crystal & symmetry & system & method & result & experiment \\
\hline
Ge$_7$Si & Pmm2, orthorhombic & -1.5% (100) biaxial strain & Tersoff (force field) & atomic volume 22 A^3/atom & - \\
bcc Fe & - & -1% (001) biaxial strain & GGA-PBE & density ρ 8.254 g/cm3; nearest-neighbor distance averaged over all atoms 2.444 Å; shortest Fe–neighbor distance in the first coordination shell 2.444 Å; longest Fe bond length in the first coordination shell 2.444 Å; lattice strain perpendicular to the (001) planes 1.054 % & unstrained Fe (α, bcc, Im-3m): density 7.87 g/cm³ (298 K) \\
SbNbS4 & P-6m2 & - & GGA-PBE & near-Fermi-level density of states (DOS, window half-width ≈ 0.2 eV) 0.681 states/eV per atom & - \\
Ag$_2$Sc & I4/mmm, tetragonal & uniaxially strained by +0.5% along [110] & PET-OMat-S (machine-learned potential) & lowest Γ-point phonon frequency excluding acoustic modes (imaginary reported as negative) 116.0 cm-1 & - \\
Y2O3 & Ia-3 & on the lattice of In2O3 & r2SCAN meta-GGA & nearest-neighbor distance averaged over all atoms 2.150 Å; average distance from the Y site to its 6 nearest neighbors 2.195 Å & - \\
Zn$_5$CaO$_6$ & R3, rhombohedral & - & r2SCAN meta-GGA & computed E$_g$ (direct) 1.668 eV & - \\
layered perovskite Ti$_3$La$_2$Li$_2$O$_{10}$ & - & -1% (110) biaxial strain & GGA-PBEsol & lattice strain perpendicular to the (110) planes 0.643 % & - \\
Sn$_2$CuAu & R$\bar{3}$, rhombohedral & - & PET-MAD-S 1.6 (machine-learned potential) & heat of formation 0.0 eV/atom & - \\
Mo$_2$W$_2$GeSi$_7$ & P4mm, tetragonal & - & LAK & heat of formation -0.2 eV/atom & - \\
Mo$_3$TaS$_7$Te & Cm, monoclinic & -0.5% (100) biaxial strain & vdW-DF-cx & computed bandgap energy 0.0 eV & - \\
GeSi$_3$O$_8$ & Immm, orthorhombic & under +3% shear between [010] and [001] & GGA-PBE & nearest-neighbor distance averaged over all atoms 1.795 Å; shortest Si–neighbor distance in the first coordination shell 1.778 Å; longest Si bond length in the first coordination shell 1.899 Å & - \\
Zr5Te4 & I4/m & - & GGA-PBEsol & atomic volume 24 A^3/atom & volume 24.74 Å³/atom (293 K, diffraction) \\
Pb$_7$S$_6$Se & C2/m, monoclinic & uniaxially strained by -1% along [001] & GGA-PBEsol & energy relative to the unstrained structure 0.421 meV/atom; applied uniaxial stress (σ > 0 for tension) -0.511 GPa & - \\
SnSi$_4$C$_5$ & Imm2, orthorhombic & - & GGA-PBEsol & effective mass of electrons 0.29 m0 & - \\
wurtzite GaN & - & -1% (0001) biaxial strain & HSE06@PBE & computed E$_g$ (direct) 3.276 eV & unstrained GaN (P63mc): band gap 3.39 eV (300 K) \\
TiNi$_4$SiO$_8$ & F$\bar{4}$3m, cubic & - & MACE-MPA-0 (machine-learned potential) & atomic volume 10 A^3/atom & - \\